DFT results

crystal & space group & experiment & theory & formation energy [eV per atom] \\
\hline
CaBi4O9 & P2/c, no. 13 & - & r2SCAN & -1.41 \\
Ca7Mg4VO12 & P3m1, no. 156 & - & PBE0 & -2.83 \\
LiEu2Zn & P4/mmm & - & r²SCAN+rVV10 & -0.13 \\
KCu4As2 & R-3m, no. 166 & - & r2SCAN & -0.23 \\
cubic Cu3N & - & formation enthalpy 17.78 kcal/mol (298 K) & r2SCAN & 0.24 \\
IrGa3 & P4_2/n, no. 86 & IrGa3 (P42/mnm): formation enthalpy -165 kJ/mol (298 K, direct synthesis calorimetry) & r²SCANh & -0.45 \\
Ga2VO4 & P4_122, no. 91 & - & r²SCAN+U & -2.19 \\
Dy3NTe3 & P2_1/c, no. 14 & - & r²SCAN+rVV10 & -1.79 \\
SiS & Cmc21 & - & r²SCAN+D4 & -0.49 \\
La24DyGa7O48 & Cm, no. 8 & - & r2SCAN & -3.38 \\
LiCd2InS4 & Cm, no. 8 & - & r2SCAN & -0.95 \\
RbSnIO6 & P6_322, no. 182 & - & r2SCAN & -1.15 \\
Be16Si15CAs32 & I-4 & - & r²SCANh & -0.26 \\
Li3Ni2In3 & R3m, no. 160 & - & r2SCAN & -0.26 \\
Sc3MgRu2 & P4/mmm & - & r2SCAN & -0.49 \\
ordered Hf0.5Zr0.5S3 & Pm, no. 6 & - & HSE06+D3 & -1.42 \\